Calculated properties

diamond-cubic germanium, (001) face, 13.0-Å-thick slab passivated with hydrogen by HSE03 -> theoretical E_g (direct) 1.226 eV
ordered Ge0.75Si0.25 [C2/m], (100) face, 19.5-Å-thick slab passivated with hydrogen by HSE06@PBE -> theoretical E_g (direct) 1.254 eV
ordered MgS0.5Te0.5 [Cm], (010) face, film 4.3 angstroms in thickness by HSE06 -> theoretical E_g (direct) 3.846 eV
GaIn2P3 [Imm2], (010) face, film 18.2 angstroms in thickness by r²SCAN -> theoretical E_g (direct) 1.414 eV
rock-salt MgS [Fm-3m], (001) surface, 15.5 Å film by SCAN -> theoretical E_g (direct) 3.773 eV
B2NP [R3m], (11-20) face, film 7.2 angstroms in thickness by HSE06@PBE -> theoretical E_g (direct) 1.776 eV
RuMgN2 [R3m], (11-20) face, film 8.2 angstroms in thickness by PBEsol (remark: doubtful: the gap is so narrow that the bands may be crossed or inverted) -> theoretical E_g (direct) 0.256 eV
lithium indium ditelluride (LiInTe2) [P3m1], (11-20) face, film 9.2 angstroms in thickness by PBE+D3(BJ) -> theoretical E_g (direct) 1.115 eV; vs expt.: bulk LiInTe2 (chalcopyrite, I-42d): band gap = 1.46 eV
ordered Si0.5Ge0.25Sn0.25 [P3m1], (11-20) face, 8.2-Å-thick slab passivated with hydrogen by PW91 -> theoretical E_g (direct) 1.921 eV
diantimony tritelluride (Sb2Te3) [R-3m], 2D sheet, 1 monolayer by HSE06 -> theoretical E_g (direct) 1.237 eV
SnPb5O6 [Pm], 2D sheet, 1 monolayer by r2SCAN+rVV10 -> theoretical E_g (direct) 2.702 eV
aluminium orthophosphate (AlPO4) [P21], (001) face, film 9.0 angstroms in thickness by HSE06 -> theoretical E_g (direct) 5.519 eV
Cd3SeTe2 [P3m1], (11-20) face, film 4.6 angstroms in thickness by HSE06@PBE -> theoretical E_g (direct) 2.590 eV
MoSeTe [R3m] by HSE06@PBE -> theoretical E_g (direct) 1.816 eV
Mg2H2O3 [P-3m1] by HSE06@PBE -> theoretical E_g (direct) 6.003 eV
AlIn2AsSb2 [P3m1], (11-20) face, film 4.4 angstroms in thickness by PBEsol -> theoretical E_g (direct) 1.409 eV
GeSiO4 [P21] by HSE06@PBE -> theoretical E_g (direct) 5.875 eV
PbFBr [P4/nmm] by HSE06@PBE -> theoretical E_g (direct) 3.425 eV
ordered InSe0.5S0.5 [C2/m], 2D sheet, 1 monolayer by PBE+D3(BJ) -> theoretical E_g (direct) 1.871 eV
dibismuth tritelluride (Bi2Te3) [R-3m], 2D sheet, 1 monolayer by HSE06@PBE -> theoretical E_g (direct) 1.837 eV; vs expt.: bulk Bi2Te3 (R-3m): smallest direct gap = 0.18 eV
hexagonal lanthanum trichloride by PBE -> theoretical E_g (direct) 3.860 eV; vs expt.: band gap = 7.0 eV
magnesium metasilicate (MgSiO3) [C2/m], (100) face, film 10.4 angstroms in thickness by PBE -> theoretical E_g (direct) 3.079 eV; vs expt.: bulk MgSiO3 (enstatite, Pbca): band gap = 8.8 eV (300 K, normal-incidence specular reflectance)
PdPtS4 [P2/m], 2D sheet, 1 monolayer by PBE+D3(BJ) -> theoretical E_g (direct) 1.264 eV
In2AlPAs2 [Cm] by r²SCAN -> theoretical E_g (direct) 0.931 eV